Simulation summary

r2SCAN gives O₁₃V₄W (Pmm2) a volume of 12.9 Å^3/atom. HSE06 predicts that BCY (Cmcm) has a volume of 12.9 Å^3/atom. PBE predicts that B₆Li₄Ni₉ (C222) has a volume of 9.4 Å^3/atom. r²SCAN+rVV10 gives CsCaBr2Cl (I4/mmm) a volume of 34.3 Å^3/atom. r²SCAN+rVV10 predicts that ordered Cd₀.₅Zn₀.₅S (P-4m2) has a volume of 22.0 Å^3/atom. PBE gives LiSr2Mg2N3 (C2/c) a volume of 17.6 Å^3/atom. r2SCAN predicts that Mn₅Na₂Sb₄ (R-3m) has a volume of 24.8 Å^3/atom. r2SCAN gives GdIr₂ (P6₃/mmc) a volume of 18.0 Å^3/atom. In the lab, GdIr2 (Fd-3m) shows a volume of 17.93 Å³/atom (diffraction). r2SCAN predicts that RbK2PdF5 (P4/mbm) has a volume of 17.7 Å^3/atom. HSEsol predicts that CdN₂Si (I-42d) has a volume of 11.5 Å^3/atom. r2SCAN gives AlP (R3m) a volume of 20.6 Å^3/atom. r²SCAN+rVV10 gives ClH₅O₂Si₂ (P2₁) a volume of 13.2 Å^3/atom. HSEsol predicts that Tl2TeCl6 (Fm-3m) has a volume of 28.1 Å^3/atom. In experiments on Tl2TeCl6 (Fm-3m), the volume is 28.68 Å³/atom (diffraction). r2SCAN gives Hf₂MgN₄U (I4/mmm) a volume of 12.2 Å^3/atom. PBEsol gives F₃LiMg (Pnma) a volume of 9.9 Å^3/atom. r²SCAN+rVV10 gives Br₆LiMn₂ (P1) a volume of 25.5 Å^3/atom. r2SCAN predicts that Cs3SrInPb3 (Cmc21) has a volume of 48.1 Å^3/atom. PBE predicts that BFeW (P-62m) has a volume of 10.5 Å^3/atom. PBE gives cubic antiperovskite BiNSr₃ a volume of 28.9 Å^3/atom. PBE predicts that vacancy-ordered double perovskite Cs2MoCl6 (Fm-3m) has a volume of 33.1 Å^3/atom. Experimentally, it has a volume of 29.58 Å³/atom (293 K, diffraction). r2SCAN predicts that YAuSCl2 (Pnma) has a volume of 24.3 Å^3/atom. HSEsol predicts that GeS2 (P42/nmc) has a volume of 22.5 Å^3/atom. As measured, GeS2 (I-42d) has a volume of 22.88 Å³/atom (diffraction). r²SCAN+U gives Ba₃CrFe₄O₁₂ (R3) a volume of 16.1 Å^3/atom. PBE+U predicts that Mn₂O₅V (C2/c) has a volume of 12.9 Å^3/atom. PBE predicts that FeLi₂NbO₆ (R3) has a volume of 9.9 Å^3/atom. r2SCAN gives MoOsTiW (F-43m) a volume of 15.2 Å^3/atom. PBE gives perovskite sodium trifluoromanganate a volume of 13.2 Å^3/atom. In the lab, it shows a volume of 12.76 Å³/atom (diffraction). r²SCAN+rVV10 gives Ba₂Te₄Th (Cmmm) a volume of 46.6 Å^3/atom. r²SCAN+rVV10 predicts that CsCu2Sc3Te6 (C2/m) has a volume of 29.0 Å^3/atom. r2SCAN predicts that yttrium orthoarsenate (P4/nbm) has a volume of 11.6 Å^3/atom. When YAsO4 (I41/amd) is measured, the volume is 12.40 Å³/atom (diffraction). r2SCAN predicts that MnN₅V₄ (Cmcm) has a volume of 8.6 Å^3/atom. PBE gives AuVO4 (C2/c) a volume of 17.8 Å^3/atom.